WC gives the (11-20) facet of Ga2AlNP2 in P3m1, #156 (5.5 Å film) an ionisation energy of 5.18 eV. revPBE predicts that the (0001) facet of Sc2O3 in R-3c, #167 (4.7 Å film) has an ionisation energy of 3.62 eV. DFT (PBE) predicts that the (10-10) facet of ScInF6 in R-3, #148 (8.1 Å film) (remark: doubtful: the cells may differ in a second way, such as a distortion that only some of them made, so their differences needn't come from the stated change) has an ionisation energy of 8.85 eV. DFT-LDA gives a sheet of 3R-WS2 in R3m (2 layers) (remark: doubtful) an ionisation energy of 5.51 eV. As measured, WS2 (R3m) has an ionisation energy of 5.74 eV (film, 1 layer). DFT (PBEsol) predicts that the (11-20) facet of ordered In0.5Al0.5P0.5As0.5 in R3m, #160 (4.1 Å film) has an ionisation energy of 5.58 eV. HSE06@PBE predicts that the (0001) surface of rhombohedral LaOF in R-3m (6.7 Å film) has an ionisation energy of 6.70 eV. HSE06@PBE predicts that the (11-20) facet of ordered In0.5Ga0.5N in P3m1, #156 (10.0 Å film) has an ionisation energy of 6.02 eV. DFT (PBEsol) predicts that a thin (010)-oriented layer of ordered In0.5Al0.5N (about 12 Å thick (on the ordered crystal's own axes), with Ga for the outermost In) has an ionisation energy of 5.59 eV. HSE06@PBE gives the (1 0 0) facet of HfO2 in P4_2/nmc, #137 (7.1 Å film) an ionisation energy of 7.04 eV. r2SCAN+rVV10 predicts that a two-dimensional crystal of skippenite (Bi2Se2Te) (1 layer) has an ionisation energy of 6.19 eV. DFT (PBE) predicts that the (0 1 0) facet of GeCSi6 in Cm, #8 (7.4 Å film) has an ionisation energy of 4.94 eV. RPBE gives the (1 0 0) facet of Al3PAs2 in I-4m2, #119 (5.9 Å film) an ionisation energy of 5.18 eV.